At the HSE12 level, C20F14N4 [P-1] (P = 3 GPa) shows a theoretical band gap of 2.8 eV. At the SCAN level, BaRhIrSn2 [I-4m2] (-1.2% biaxial strain in the (100) plane) shows a density of states within about 0.2 eV of the Fermi level of 0.363 states/eV per atom. According to mBJ, AgAl3In2Se8 [P-4] has an electron effective mass of 0.27 m_e. At the r²SCAN level, rutile tantalum(IV) oxide (uniaxial strain ∥ [100]: +1.5%) shows a volume of 12 Å³/atom. In the lab, unstrained TaO2 (I41/a) shows a volume of 11.31 Å³/atom (diffraction). At the HSE06+D3(BJ) level, stannic sulfide [R-3m] shows a theoretical smallest direct gap of 2.530 eV. Experiment gives SnS2 (CdI2 type, P-3m1) a smallest direct gap of 2.88 eV (single crystal, forbidden direct transitions, optical absorption). According to PBEsol, Ti3ZrBi2P2 [P3m1] (on the lattice of Hf3ZrBi2P2) has a bulk modulus of 72 GPa. According to PBEsol, B19 VPt [Pmma] (P = 10 GPa) has a volume of 13 Å³/atom. In experiments on VPt (P4/mmm) at ambient pressure, the volume is 14.08 Å³/atom (diffraction). According to PBEsol, TiWCo6 [Fm-3m] has a volume of 11 Å³/atom. According to CHGNet 0.3.0 (machine-learned potential), dilithium oxide [Pnma] (P = 12 GPa) has a volume of 7 Å³/atom. In experiments on Li2O (Fm-3m) at ambient pressure, the volume is 8.19 Å³/atom (diffraction). At the DD-r²SCANH level, Bi2Si2O7 [C2/m] shows a theoretical smallest direct gap of 4.370 eV. At the PBEsol level, CrMn3Ni2 [Amm2] (at 4 GPa) shows a density of states within about 0.2 eV of the Fermi level of 1.303 states/eV per atom. At the HSE06 level, PtCoAl [P63/mmc] shows a magnetic moment of 0.5 μB/atom. At the HSE06 level, PbGe3Te4 [Cm] shows a density of 6.568 g/cm³ and a mean distance to the nearest neighbour of 2.853 Å. According to PBEsol, Rh2Mg2Sn [P-3m1] has an elastic constant C33 of 160.3 GPa, an elastic constant C44 of 37.23 GPa, a Poisson's ratio (Hill average) of 0.313, a longitudinal speed of sound in a polycrystal of 4.934 km/s, a transverse speed of sound in a polycrystal of 2.575 km/s and an elastic Debye temperature of 326.1 K. According to r²SCAN, RbAlI4O12 [C2] (remark: doubtful) has a hole mass (harmonic mean over directions) of 2.722 m_e. According to PBEsol, pyrochlore bismuth iridate (uniaxial strain ∥ [111]: +1.6%) has a density of states within about 0.4 eV of the Fermi level of 0.343 states/eV per atom, an energy relative to the unstrained cell of 2.192 meV/atom and a uniaxial stress, positive in tension of 3.766 GPa. According to PET-MAD-S 1.6 (machine-learned potential), RbCaSbCl6 [P312] has an elastic constant C44 of 6.78 GPa, a Poisson's ratio (Hill average) of 0.344, a longitudinal speed of sound in a polycrystal of 2.813 km/s, a transverse speed of sound in a polycrystal of 1.372 km/s and an elastic Debye temperature of 141.3 K. At the r²SCAN level, CaAlNO [Pca2_1] shows a formation energy of -2.3 eV/atom. According to GFN1-xTB (tight binding), Ga2AlP2As [I4/mmm] (remark: without LO-TO splitting) has a highest zone-center phonon of 242 cm-1. According to HSEsol, HfMn2Zn3 [P4/mmm] (in the HfTi2Zn3 lattice) has a magnetic moment of 1.4 μB/atom. At the OFR2 level, Ag2ZnAlTe4 [Ama2] shows a density of states within about 0.4 eV of the Fermi level of 0.348 states/eV per atom. According to HSE06, Fe2Co2Sn [R-3m] has a density of states within about 0.2 eV of the Fermi level of 0.314 states/eV per atom, a spin polarisation near the Fermi level of -35.41 % and a largest spin moment on one atom of 3.137 μB. At the r²SCAN level, Ir4CuAuZn6 [C2/m] (chemically ordered, Immm) shows a lattice constant a of 8.357 Å, a lattice constant b of 6.215 Å, a lattice constant c of 6.657 Å, a density of 14.38 g/cm³ and a mean distance to the nearest neighbour of 2.571 Å. According to rVV10, C10H16N2Se2 [P-1] (P = 1 GPa) has a volume of 10 Å³/atom. According to PET-OMat-S (machine-learned potential), CrRu3 [Pm-3m] (uniaxial strain ∥ [001]: +0.8%) has a volume of 13 Å³/atom. According to PBEsol, ilmenite-type ZnSiO3 [R-3] has an electron effective mass of 0.34 m_e. At the r²SCAN level, titanium(IV) carbide [P-6m2] shows a volume of 11 Å³/atom. When TiC (Fm-3m) is measured, the volume is 10.13 Å³/atom (diffraction). At the revTPSS level, LiVPO5 [C2/m] shows a largest spin moment on one atom of 1.003 μB. According to HSE06, Cs2ScBr5 [P4/mmm] has a density of 3.496 g/cm³, a mean distance to the nearest neighbour of 2.950 Å, a lattice constant a of 7.938 Å, a lattice constant c of 5.355 Å and a mean distance from the Br site to its first shell of neighbours of 2.646 Å. At the r²SCAN level, lithium metaantimonate [R-3c] shows a volume of 10 Å³/atom. As measured, LiSbO3 (Pnna) has a volume of 10.78 Å³/atom (diffraction). At the r²SCAN level, Ti2Nb2FeAl7 [Imm2] shows a density of 4.772 g/cm³, a mean distance to the nearest neighbour of 2.681 Å, a lattice constant a of 3.884 Å, a lattice constant b of 3.962 Å, a lattice constant c of 23.80 Å and a mean distance from the Fe site to its 12 nearest neighbours of 2.698 Å. At the PET-OMat-S (machine-learned potential) level, Zr2CuGa3 [R-3m] (remark: without LO-TO splitting) shows a highest zone-center phonon of 283 cm-1.